Computed values

With r²SCAN+rVV10, we obtain for rhombohedral SrAlB2O6 (space group #148) (under an applied pressure of 6 GPa) a calculated band gap of 0.00 eV.
With DFT-PBEsol, we obtain for monoclinic Ba2Ru3O8 (space group #12) ((001)-plane biaxial strain: -2.4%) a cell volume per atom of 14.2 Å³ per atom.
Calculations on tetragonal BaMgCu (space group #129) with DFT (r2SCAN) yield a D(E) averaged from about 0.2 eV below to about 0.2 eV above E_F of 0.728 states/eV per atom.
With DFT (LDA), we obtain for tetragonal HgGa6Al (space group #123) (under an applied pressure of 10 GPa) (remark: doubtful) a D(E) averaged from about 0.2 eV below to about 0.2 eV above E_F of 0.301 states/eV per atom.
With DFT-PBEsol, we obtain for orthorhombic BaAu (space group #62) (ε = +1.5% along [010], all other strain components zero) a D(E) averaged from about 0.2 eV below to about 0.2 eV above E_F of 0.627 states/eV per atom, an E(ε) − E(0) of 1.034 meV per atom and a uniaxial stress (+ tensile, − compressive) of 0.805 GPa.
Calculations on VSnS2Se2 (space group P-3m1) with r²SCAN+rVV10 yield a cell volume per atom of 22.0 Å³ per atom.
With EV93, we obtain for CH7N7O4 (space group Pc) a calculated direct band gap of 2.709 eV.
With PET-OMat-S (machine-learned potential), we obtain for hexagonal Ba5Al6 (space group #187) a formation energy of -0.21 eV/atom.
Calculations on trigonal KAg3CdC6N6 (space group #149) with MACE-MPA-0 (machine-learned potential) (remark: doubtful: it relaxed to a cell whose proportions differ from the given one's by over 8%) yield a cell volume per atom of 21.6 Å³ per atom.
Calculations on monoclinic CsCuAs (space group #12) ((100)-plane biaxial strain: -0.5%) with DFT (r2SCAN) yield a lattice parameter along the a axis of 14.12 Å, a cell length b of 4.147 Å, a lattice parameter c of 6.712 Å, a crystallographic density D_x of 4.813 g cm⁻³ and a lattice strain Δd/d_0 of the (100) planes of 0.381 %.
Calculations on orthorhombic Ru3Pd3Al5Sn (space group #35) ((001)-plane biaxial strain: -1%) with MACE-MPA-0 (machine-learned potential) yield a cell volume per atom of 14.4 Å³ per atom.
With PET-OMat-S (machine-learned potential), we obtain for TiTaV2C4 (space group C2/m) a formation energy of -0.62 eV/atom.
With DFT-PBEsol, we obtain for B2 plutonium monoselenide a Debye temperature derived from elastic moduli of 224.3 K.
Calculations on tetragonal ordered Cd0.8Mg0.2Se (space group #82) with MACE-MPA-0 (machine-learned potential) yield a second-order elastic constant C44 of 20.14 GPa, a Poisson's ratio (Voigt–Reuss–Hill average) of 0.347, a polycrystalline longitudinal elastic wave velocity v_l of 3.439 km s⁻¹, a polycrystalline shear wave velocity of 1.663 km s⁻¹ and a Debye temperature derived from elastic moduli of 179.9 K.
Calculations on trigonal IrNi4Ag (space group #156) with DFT (r2SCAN) yield a calculated band gap of 0.00 eV.
With DFT (LDA), we obtain for cubic potassium niobium oxide a cell volume per atom of 12.4 Å³ per atom. Measurements on KNbO3 (P4mm) find a volume of 12.98 Å³/atom (diffraction).
With DFT (r2SCAN), we obtain for orthorhombic CaLa2CoBi (space group #74) a lattice parameter along the a axis of 7.530 Å, a cell length b of 10.26 Å, a lattice parameter c of 7.611 Å, a crystallographic density D_x of 6.620 g cm⁻³, a mean nearest-neighbour (NN) spacing of 2.826 Å and a shortest Bi–neighbor distance in the first coordination shell of 3.706 Å.
With DFT-PBEsol, we obtain for orthorhombic TiCuAl (space group #74) a magnetic moment of 0.30 μ_B/atom.
Calculations on orthorhombic Au2HgSnS2Te2 (space group #42) with DFT (r2SCAN) yield a D(E) averaged from about 0.2 eV below to about 0.2 eV above E_F of 0.085 states/eV per atom.
With hybrid DFT (HSE06), we obtain for LaNaSeSO8 (space group P3m1) a calculated band gap of 6.00 eV.
With SevenNet-0 (machine-learned potential), we obtain for Pb2CdS3 (space group I4/mmm) a second-order elastic constant C44 of 9.16 GPa, a Poisson's ratio (Voigt–Reuss–Hill average) of 0.306, a polycrystalline longitudinal elastic wave velocity v_l of 3.101 km s⁻¹, a polycrystalline shear wave velocity of 1.640 km s⁻¹ and a Debye temperature derived from elastic moduli of 185.6 K.
With SCAN+rVV10, we obtain for monoclinic Y6As5S (space group #12) a D(E) averaged from about 0.4 eV below to about 0.4 eV above E_F of 0.162 states/eV per atom.
With DD-RSH-CAM, we obtain for Zr3SiO8 (space group I-42m) a calculated direct band gap of 7.192 eV.
Calculations on orthorhombic Sc5In3 (space group #65) with DFT-PBEsol yield a crystallographic density D_x of 5.333 g cm⁻³, a mean nearest-neighbour (NN) spacing of 2.999 Å, a lattice parameter along the a axis of 6.971 Å, a cell length b of 10.14 Å, a lattice parameter c of 5.014 Å and a ⟨d⟩ from the Sc site to its 12 NNs of 3.212 Å.
With DFT (r2SCAN), we obtain for monoclinic Cs2Se5 (space group #12) an isotropic shear modulus μ (Hill approximation) of 8.26 GPa, an isotropic Young's modulus in the Voigt–Reuss–Hill (VRH) scheme of 21.10 GPa, a Poisson's ratio (Voigt–Reuss–Hill average) of 0.278, a polycrystalline longitudinal elastic wave velocity v_l of 2.452 km s⁻¹ and a polycrystalline shear wave velocity of 1.360 km s⁻¹.
Calculations on monoclinic TaSn2Pt2Te10 (space group #12) with rev-vdW-DF2 yield a formation energy of -0.21 eV/atom.
With hybrid DFT (HSE06), we obtain for cubic CaGeBr6 (space group #225) a cell volume per atom of 38.9 Å³ per atom.
With PET-OMAD-S (machine-learned potential), we obtain for monoclinic Cd2Zn8Se3STe6 (space group #6) (remark: without LO-TO splitting) a highest optical phonon frequency at Γ of 292 1/cm.
With r²SCAN+D3(BJ), we obtain for trigonal WNb2S4Se2 (space group #156) ((0001)-plane biaxial strain: +3%) a D(E) averaged from about 0.2 eV below to about 0.2 eV above E_F of 0.682 states/eV per atom, an E(ε) − E(0) of 25.34 meV per atom and a direction-averaged in-plane stress σ_ip (positive for tension) of 6.463 GPa.
With PET-MAD-S 1.6 (machine-learned potential), we obtain for tetragonal Au2CuSnTe4 (space group #121) a formation energy of -0.11 eV/atom.
With hybrid DFT (HSE06), we obtain for Fe3Co3Cu4 (space group P3m1) a cell volume per atom of 12.3 Å³ per atom.
Calculations on trigonal niobium subcarbide (Nb2C) (space group #164) (shear strain of +1.2% between the [1-100] and [11-20] directions) with r²SCAN+rVV10 yield a D(E) averaged from about 0.2 eV below to about 0.2 eV above E_F of 0.334 states/eV per atom and an average Fermi velocity of 3.282 10⁵ m/s.